GeSiC (Ima2), at 3 GPa by r²SCAN -> lattice constant a 2.568 Å, lattice constant b 5.250 Å, lattice constant c 11.83 Å, density 4.696 g/cm³, mean distance to the nearest neighbour 1.857 Å, shortest distance from Ge to its first shell of neighbours 2.134 Å
NaBe4Sb3 (R-3m) by GGA-PBEsol -> formation energy 0.14 eV/atom
C₁₄H₂₄Si₂ (C2/m), at 1 GPa by HSE06+D3 -> volume 9.0 Å³/atom; vs measured: C14H24Si2 (C2/m) at ambient pressure: volume = 10.27 Å³/atom (173 K, diffraction)
Ta-Mn-Mg compound Ta₃Mn₈Mg (P3m1) by GAM -> net magnetic moment 0.59 μB/atom
MgSc2SiSe6 (R-3) by OFR2 -> hole mass (harmonic mean over directions) 0.234 m_e
Cs₂GeF₆ (Fm3̄m) by GGA-PBEsol -> volume 19.8 Å³/atom; vs measured: volume = 20.18 Å³/atom (diffraction)
Mg2P2O7 (P21/c) by PBEsol+U -> mean electron effective mass 0.45 m_e
Ag-Cu-Ni-Sn compound Ag₃Cu₂NiSn₂ (R3m) by WC (remark: doubtful: it includes the strain energy of another functional's geometry) -> formation energy 0.03 eV/atom
ordered W₀.₁₂₅Mo₀.₈₇₅ (Fm3̄m) by HSE -> volume 15.7 Å³/atom
Sc₄AsS₄ (I4/m) by WC (remark: doubtful: it includes the strain energy of another functional's geometry) -> formation energy -1.93 eV/atom
ruthenium oxide (RuO₄) (C2/c), at 2 GPa by GW (G0W0 from r²SCAN) -> calculated smallest direct gap 5.145 eV
lead tin sulfide (PbSnS₂) (Amm2), -0.5% biaxial strain in the (001) plane by rVV10 -> calculated smallest direct gap 0.806 eV